Calculated properties

1. SiGe (P-6m2), As incorporated on the Ge sublattice (AsGe) (site 1 of 3), 1 out of 24: DFT-PBEsol (remark: doubtful: the moment doesn't fit the electron count, so bands are partly filled on this k-mesh) total magnetic moment per cell 0.679 μB, maximum local spin moment 0.020 μB
2. Nb2SC MAX phase, Se incorporated on the S sublattice (SeS), 1 out of 8: DFT-r2SCAN DOS near EF (about ±0.4 eV) 0.426 states/eV per atom
3. Ge13C (I-4m2), Sb incorporated on the Ge sublattice (SbGe) (site 4 of 7), 1 out of 26: N12 DOS near EF (about ±0.4 eV) 0.163 states/eV per atom
4. CaAuAl (P4/nmm), (100) surface, 15.0 Å film: DFT-HSE06 (remark: doubtful) DOS near EF (about ±0.2 eV) 0.469 states/eV per atom
5. CaMgGe (Pnma), (001) surface, 8.3 Å film: MS-B86bl calculated band gap Eg 0.15 eV
6. B1 AlN: DD-r2SCANH calculated largest spacing between adjacent energy levels near the Fermi level 7.103 eV, calculated gap between the highest occupied and lowest unoccupied levels 7.103 eV; vs measured: AlN (phase not stated): band gap 6.2 eV (298 K, second group's measurement, ±0.1 eV, optical absorption)
7. TiNiO3 (R3c): DFT-PBEsol (remark: not the ground state) magnetic moment per atom 0.40 μB/atom; vs measured: TiNiO3 (R-3): saturation moment per atom 0.446 μB (in a saturating field, 1.5 K, pulsed-field magnetisation)
8. Sr5Ga2Bi (I4/mcm), Sn substituting for Ga (site 2 of 2), 25% Sn: r2SCAN+rVV10 DOS near EF (about ±0.4 eV) 0.694 states/eV per atom
9. Hf2Se3 (P-31c): MS2 DOS near EF (about ±0.4 eV) 0.413 states/eV per atom
10. Ni3PtSc4 (R-3m): MACE-MPA-0 (machine-learned potential) formation enthalpy -0.70 eV per atom
11. ZnNi2PdSc4 (R-3m), Mn incorporated on the Sc sublattice (MnSc) (next to 4 Ni, 1 Pd and 3 Zn), 1 out of 16: BEEF-vdW (remark: doubtful: it includes the strain energy of another functional's geometry) energy of substitution 1.08 eV
12. Sr4Ca2Pt3Li3 (P1): DFT-PBEsol volume 30.0 Å³/atom
13. orthogersdorffite (NiAsS), (0 1 0) surface, film thickness 16.8 Å: DFT (LDA) DOS near EF (about ±0.2 eV) 0.606 states/eV per atom
14. Sn4CoFe (I422): DFT (LDA) calculated band gap Eg 0.00 eV
15. Ag3NaK2C6N6 (P-31m): DFT-HSE06 unit-cell edge length a 7.215 angstrom, length of lattice vector c 8.556 angstrom; vs measured: a = 7.051, c = 8.577 Å (diffraction)
16. CoCuAs (P4/nmm), Sn incorporated on the As sublattice (SnAs), 1 out of 8: DFT-r2SCAN DOS near EF (about ±0.4 eV) 0.576 states/eV per atom
17. BiMg8(1 0 1) (I4/mmm), film thickness 12.1 Å: optB86b-vdW DOS near EF (about ±0.2 eV) 0.494 states/eV per atom
18. In4PAs3 (P222_1), Te incorporated on the As sublattice (TeAs) (site 3 of 3), 1 out of 12: DFT-HSE06 calculated largest spacing between adjacent energy levels near the Fermi level 0.444 eV, calculated gap between the highest occupied and lowest unoccupied levels 0.000 eV
19. GaInSc3N5(0 1 0) (Imm2), film thickness 9.0 Å: DFT (LDA) electron affinity χ 3.36 eV
20. Al4Mo(1 0 0) (I4/m), film thickness 16.4 Å: HISS calculated band gap Eg 0.00 eV
21. ZnCu2SiSe2Te2 (Fmm2), neutral antisite Te on the Si sublattice (TeSi), 32-atom simulation cell, with respect to the elemental phases: SCAN+rVV10 (remark: doubtful: it includes the strain energy of another functional's geometry) E_f 1.79 eV
22. Al6Cu3Mn (P3m1): DFT-HSE06 DOS near EF (about ±0.4 eV) 0.248 states/eV per atom, DOS spin polarization near EF -16.34 %, maximum local spin moment 3.417 μB
23. Sn3AuBa(1 0 0) (I4mm), film thickness 5.0 Å: DFT-r2SCAN DOS near EF (about ±0.2 eV) 0.644 states/eV per atom
24. Sc2HfB6 (P6/mmm), (10-10) surface, 9.4 Å film: DFT-r2SCAN surface energy σ 3.15 J m⁻²
25. AlY8(1 1 0) (I4/mmm), film thickness 22.1 Å: DFT-PBEsol DOS near EF (about ±0.2 eV) 1.657 states/eV per atom
26. Cu2PbBaTe4 (Imma): DFT-r2SCAN volume 30.3 Å³/atom
27. Ni10Mg2AsP3 (C2): DFT-r2SCAN mass per unit volume 6.749 g cm⁻³, average nearest-neighbor distance ⟨dNN⟩ 2.245 angstrom, unit-cell edge length a 7.327 angstrom, lattice parameter b 8.828 angstrom, length of lattice vector c 6.941 angstrom, lattice parameter β (conventional cell) 118.3 deg
28. Ca4TiN4 (P-1): DFT-HSE06 unit-cell edge length a 5.966 angstrom, lattice parameter b 5.999 angstrom, length of lattice vector c 8.958 angstrom; vs measured: a = 5.976, b = 6.013, c = 8.988 Å (crystal structure determination, on the paper's own axes)
29. SnRhIrLaP (P4/nmm): vdW-DF-cx DOS near EF (about ±0.4 eV) 0.486 states/eV per atom
30. ZnMgSSe (Pm): DFT-r2SCAN maximum zone-centre vibrational frequency of the computational cell 358.3 1/cm
31. KV3Sb5 (P6/mmm), In substituting for Sb (3-fold site), 1 in 15: HISS DOS near EF (about ±0.4 eV) 0.417 states/eV per atom
32. GaAuZr (Pnma), Pb incorporated on the Ga sublattice (PbGa), 1 out of 8: DFT-r2SCAN unit-cell edge length a 6.803 angstrom, lattice parameter b 4.122 angstrom, length of lattice vector c 7.938 angstrom, average bond length at the dopant site (9 nearest neighbors) 2.908 angstrom, relative change in volume per atom 2.922 %